DFT results

Formula, Space group, Case, Functional, Volume [Å³ per atom], measured
Ag3Cu2NiSn2 intermetallic, "Amm2, #38", -1.5% (010) biaxial strain, optB88-vdW, 17.0, -
TiS (titanium sulfide), "P-6m2, #187", uniaxially strained by +1% along [0001], GFN1-xTB (tight binding), 15.7, unstrained TiS (R-3m): volume 14.86 Å³/atom (diffraction)